Calculated properties

compound  functional  result  experimental value
α-PbO2-type F2Mg  r2SCAN  atomic volume 10.7 A^3/atom  F2Mg (P42/mnm): volume 10.87 Å³/atom (diffraction)
white tin (Sn)  r2SCAN  shear modulus 25 GPa; Young's modulus E 66 GPa  shear modulus 18 GPa, Young's modulus 49.9 GPa (β, 293 K)